Computed values

With r2SCAN meta-GGA, we obtain for the Au-Cu compound Au$_{2}$Cu in No. 63 (+2% (001) biaxial strain) (remark: doubtful: two programs disagree under PBEsol) a b-axis lattice constant of 12.61 Å, a cell length c of 4.056 Å and a largest Au–ligand distance in the first coordination shell of 3.004 Å.
Calculations on InGa2 in I4/mmm with DFT-LDA yield a ΔE$_{f}$ of 0.07 eV atom⁻¹.
Calculations on Ag$_{4}$InSn$_{2}$Sb (silver indium tin antimonide) in No. 139 with DFT (PBEsol) yield a DOS near E$_{F}$ (about ±0.2 eV) of 0.460 states/eV per atom.
With rev-vdW-DF2, we obtain for ordered LiAlSe1.5Te0.5 in Pm a mean bond length between the Li site and its 4 nearest neighbours of 2.707 Å.
Calculations on Zr$_{3}$Te$_{2}$ (zirconium telluride) in No. 139 with rev-vdW-DF2 (remark: without LO-TO splitting) yield a top zone-centre optical mode of 213 cm⁻¹.
With rev-vdW-DF2, we obtain for LiH$_{2}$I in No. 11 a ΔE$_{f}$ of -0.72 eV atom⁻¹.
Calculations on gamma-trigermanium tetranitride in No. 227 (-2.4% (110) biaxial strain) with DFT (PBEsol) yield an electron effective mass of 0.35 m_0.
Calculations on Ti$_{6}$Y$_{2}$N (titanium yttrium nitride) in No. 164 with r2SCAN+SOC yield a DOS near E$_{F}$ (about ±0.2 eV) of 1.020 states/eV per atom.
Calculations on the Mg-Fe-Sn compound MgFeSn in No. 129 (moments aligned in the same direction) with WC yield a total magnetic moment per atom of 0.75 μB/atom.
Calculations on ordered CsPbI$_{0.75}$Cl$_{2.25}$ in No. 6 (+2% (100) biaxial strain) with r2SCAN meta-GGA yield an a of 9.364 Å, a b-axis lattice constant of 4.640 Å, a cell length c of 17.54 Å, a crystallographic density D$_{x}$ of 4.491 g/cc, a ⟨d$_{NN}$⟩ of 3.034 Å and a distance from lead to the closest atom in its first coordination shell of 2.718 Å.
With SCAN+rVV10, we obtain for hcp Rh in P63/mmc a cell volume per atom of 13.5 Å^3/atom. In the lab, Rh (Fm-3m) shows a volume of 13.75 Å³/atom (diffraction).
With SCAN+rVV10, we obtain for V$_{2}$MoO$_{8}$ (vanadium molybdenum oxide) in No. 12 (remark: doubtful: the gap is so narrow that the bands may be crossed or inverted) a calculated energy band gap of 0.07 eV.
With r2SCAN meta-GGA, we obtain for Ta$_{2}$Nb$_{2}$VC$_{5}$ (tantalum niobium vanadium carbide) in No. 160 (+1.5% (0001) biaxial strain) a DOS near E$_{F}$ (about ±0.2 eV) of 0.366 states/eV per atom and a mean biaxial stress (tension positive) of 8.500 GPa.
Calculations on BaS (barium monosulfide) in No. 194 (sheared by +6.75% between the [0001] and [11$\bar{2}$0] axes) with SCAN0 yield a calculated energy band gap of 3.72 eV. Experiment gives unstrained BaS (NaCl structure, Fm-3m) a band gap of 3.81 eV (2 K, indirect, X-Gamma).
With DFT-LDA, we obtain for ZnBiNO in P4/nmm (at 12 GPa) a cell volume per atom of 12.3 Å^3/atom.
With HSE06+SOC, we obtain for CaYPTe in No. 160 (in the CaLaPTe lattice) a calculated direct band gap of 2.329 eV.